Calculated properties

Calculations on alpha-SnSe with RPBE (remark: of the electrons alone, at long wavelengths) yield a refractive index n of 3.50 and a n_max − n_min of 0.407. Measurements on SnSe (Pnma) find a refractive index of 3.8 (at 589 nm).
Calculations on antifluorite Li2S (Fm-3m) with MS2 yield an enthalpy of formation of -1.47 eV/atom. Experimentally, Li2S (Fm-3m) has a formation enthalpy of -441.4 kJ/mol (298 K).
With HSE06+D3, we obtain for rock-salt TiC a lattice constant a of 4.255 Å. Experiment gives it a = 4.329 Å (fcc).
Calculations on seligmannite (PbCuAsS3) with DFT-HSE06 yield an electronic dielectric constant of 7.30.